Calculations on a sheet of ZrS2 (-1.5% uniaxial strain along a shortest lattice vector) with GFN1-xTB (tight binding) (remark: without LO-TO splitting) yield a highest zone-center phonon of 288 cm-1. Calculations on CsInCl2 (Cmcm) with HSE06@PBE yield a calculated band gap of 2.67 eV. Calculations on SnPb2SeTe2 (P-3m1) with DFT-LDA yield a formation energy of -0.40 eV/atom. Calculations on HfSn2 (P6222) (ε_biax = +1.2% in the (0001) plane) with GGA-PBEsol yield a density of states within about 0.2 eV of the Fermi level of 0.419 states/eV per atom and a mean in-plane stress, positive in tension of 2.675 GPa. With SCAN, we obtain for LaAgSb2 (P4/nmm) (ε_biax = +2.4% in the (100) plane) a density of states within about 0.2 eV of the Fermi level of 0.201 states/eV per atom. With PBE+D3(BJ), we obtain for ScB2N3 (Cm) (with the lattice vectors of AlB2N3) a mean distance to the nearest neighbour of 1.581 Å and a mean distance from the Sc site to its 3 nearest neighbours of 2.025 Å. With rev-vdW-DF2, we obtain for CrSeTe (P3m1) a lattice constant a of 3.604 Å, a lattice constant c of 6.031 Å, a density of 6.328 g/cm³, a mean distance to the nearest neighbour of 2.545 Å, a shortest distance from Te to its first shell of neighbours of 2.718 Å and a longest distance from Te to its first shell of neighbours of 2.718 Å. With GGA-PBEsol, we obtain for Hf3Co3Ge2Si (P-62m) (remark: doubtful) a magnetic moment of 0.04 μB/atom. Calculations on Ge2SiN4 (P21/m) with GGA-PBEsol yield a hole mass (harmonic mean over directions) of 1.458 m_e. Calculations on SrPbTi2O6 (Pmm2) (+3% shear strain between [001] and [100]) with r2SCAN meta-GGA (remark: without LO-TO splitting) yield a highest zone-center phonon of 723 cm-1. Experiment gives unstrained Ni3Fe (Pm-3m) a volume of 11.14 Å³/atom (diffraction). With SevenNet-l3i5 (machine-learned potential), we obtain for awaruite (Ni3Fe) (ε_biax = +0.8% in the (110) plane) a volume of 11.2 Å³/atom. With PET-OMAD-S (machine-learned potential), we obtain for In2AlP3 (P-3m1) (ordered, space group P3m1, 17% unlike pairs) an energy relative to the P-3m1 order with 33% unlike pairs of 2.081 meV/atom. With WC, we obtain for Re3Mn3In2C2 (P4mm) (remark: not the ground state) a density of states within about 0.2 eV of the Fermi level of 0.961 states/eV per atom, a spin polarisation near the Fermi level of 2.38 % and a largest spin moment on one atom of 2.128 μB. With PET-MAD-S 1.6 (machine-learned potential), we obtain for SrSbP (P4/nmm) (ε_biax = +0.8% in the (001) plane) a volume of 29.3 Å³/atom. Calculations on Ga5AlP6 (R3) with r2SCAN+rVV10 yield a volume of 20.2 Å³/atom. With rSCAN, we obtain for MgMnTe2 (P3m1) (remark: not the ground state) a largest spin moment on one atom of 4.409 μB. Calculations on Mg3Na2P2S (P4/mmm) (ε_biax = -2.4% in the (001) plane) with SevenNet-0 (machine-learned potential) yield a lowest optical phonon at the zone centre (negative if imaginary) of -43.62 cm⁻¹. Experiment gives ZrC (cubic, Fm-3m) a density of 6.73 g/cm³ (293 K). With GGA-PBE, we obtain for zirconium(IV) carbide (ZrC) (P63mc) a density of 5.636 g/cm³, a mean distance to the nearest neighbour of 2.219 Å, a lattice constant a of 3.841 Å, a lattice constant c of 9.520 Å and a mean distance from the Zr site to its 4 nearest neighbours of 2.231 Å. Calculations on FeMnPtNi (Pmmm) (+3% biaxial strain in the (001) plane) with GGA-PBEsol yield a longest distance from Ni to its first shell of neighbours of 2.659 Å and a strain normal to the (001) plane of -3.067 %. With MACE-MPA-0 (machine-learned potential), we obtain for scandium orthotantalate (ScTaO4) (I-4m2) a shear modulus (Hill average) of 55.52 GPa, a Young's modulus (Hill average) of 149.8 GPa, an elastic constant C11 of 337.2 GPa, an elastic constant C12 of 103.9 GPa, an elastic constant C13 of 116.4 GPa and an elastic constant C33 of 189.5 GPa. With r2SCAN meta-GGA, we obtain for SiGe3O8 (C2) (+3% uniaxial strain along [100], other dimensions held) a hole mass (harmonic mean over directions) of 2.818 m_e, an energy relative to the unstrained cell of 1.777 meV/atom and a uniaxial stress, positive in tension of 1.312 GPa. Calculations on MgCoO2 (Pmn21) with GGA-PBEsol yield a longest distance from O to its first shell of neighbours of 1.974 Å. Calculations on V3SbO6 (R3) with r2SCAN meta-GGA yield a magnetic moment of 0.21 μB/atom. With DFT-LDA, we obtain for a sheet of Sb2Te3 (+4% uniaxial strain in its plane, at right angles to a shortest lattice vector) a transverse strain in the plane of -0.611 %. Calculations on WMoS2Se2 (P-6m2) with MACE-MPA-0+D3(BJ) (machine-learned potential) yield a volume of 19.2 Å³/atom. With DFT-LDA, we obtain for a sheet of Sb2OS2 (+2.4% uniaxial strain in its plane, at right angles to a shortest lattice vector) an electron affinity of 3.70 eV. With GGA-PBEsol, we obtain for Mg3Cd4SeTe6 (Cm) (ε_biax = +1% in the (001) plane) an energy relative to the unstrained cell of 0.883 meV/atom and a mean in-plane stress, positive in tension of 0.482 GPa. Measurements on MnGa4 (Im-3m) find an ordered moment of 0.8 μB (cubic PtHg4 type, for Mn, 1.5 K, neutron powder diffraction). Calculations on MnGa4 (Im-3m) with rSCAN yield a largest spin moment on one atom of 1.854 μB. Calculations on Al5As4Sb (R3m) (-0.8% uniaxial strain along [0001]) with GGA-PBEsol yield a hole mass (harmonic mean over directions) of 0.271 m_e, an energy relative to the unstrained cell of 0.587 meV/atom and a uniaxial stress, positive in tension of -0.937 GPa. With PBEsol+D3(BJ), we obtain for CdF2 (P42/mnm) an energy relative to the P6222 structure of -377.6 meV/atom. Calculations on HfTaNb2N4 (R-3m) with MACE-MPA-0 (machine-learned potential) yield an elastic constant C44 of 144.6 GPa. With MACE-MPA-0 (machine-learned potential), we obtain for Cu2AuAl (Fm-3m) a lowest optical phonon at the zone centre (negative if imaginary) of 144.3 cm⁻¹.